Simulation summary

rock-salt KBr [Fm-3m] was studied in LDA, where its static dielectric constant equals 5. When it is measured, the static permittivity is 4.78 (bulk).

wurtzite GaN [P63mc] was studied in r2SCAN+rVV10, where its static dielectric constant equals 10. Experimentally, it has a static permittivity of 8.9 (2H).

Within PBEsol, monoclinic BaCuB2O5 [#5] is found to have a static dielectric constant of 9. When BaCuB2O5 (C2) is measured, the static permittivity is 7.3 (ceramic, microwave frequency).

orthorhombic Na2W2O7 [#64] was studied in PBE, where its static dielectric constant equals 9. As measured, Na2W2O7 (Cmce) has a static permittivity of 8.1 (ceramic, microwave frequency).

Within LDA, scheelite-type LiGdF4 is found to have a static dielectric constant of 8.

Within r²SCAN, chalcopyrite ZnGeP2 [I-42d] is found to have a static dielectric constant of 12. Measurements on it find a static permittivity of 11.48 (chalcopyrite).

rocksalt BaSe was studied in r2SCAN+D4, where its static dielectric constant equals 12. In the lab, it shows a static permittivity of 10.7.

Within HSEsol, rocksalt NiO is found to have a static dielectric constant of 12. Measurements on it find a static permittivity of 11.9 (bulk).

Within HSE06, wurtzite AlN [P63mc] is found to have a static dielectric constant of 8. In experiments on AlN (P63mc), the static permittivity is 9.1 (zero frequency).

Ni3(BO3)2 [Pnnm] was studied in r2SCAN+rVV10, with HSE06's ε∞, where its static dielectric constant equals 7.

green phase BaSm2CuO5 was studied in r2SCAN, with HSE06's ε∞, where its static dielectric constant equals 19. As measured, BaSm2CuO5 (Pnma) has a static permittivity of 19.6 (ceramic, at 11.36 GHz).

monoclinic ZnWO4 [#13] was studied in revPBE, where its static dielectric constant equals 23. In the lab, it shows a static permittivity of 15 (microwave permittivity).

GdAlO3 perovskite [#62] was studied in B3LYP, where its static dielectric constant equals 20. In the lab, it shows a static permittivity of 18 (perovskite, ceramic, at microwave frequency).

chalcostibite CuSbS2 was studied in r2SCAN+D4, where its static dielectric constant equals 23. As measured, it has a static permittivity of 100 (295 K, at 10 GHz, along chain axis).

Within RPBE, stibnite Sb2S3 [Pnma] (remark: it relaxed far from the starting structure) is found to have a static dielectric constant of 36. When Sb2S3 (Pnma) is measured, the static permittivity is 180 (stibnite, along c, 298 K, eps33, at 1 kHz).

monoclinic MgGa2S4 [#15] was studied in revPBE+D3, where its static dielectric constant equals 10.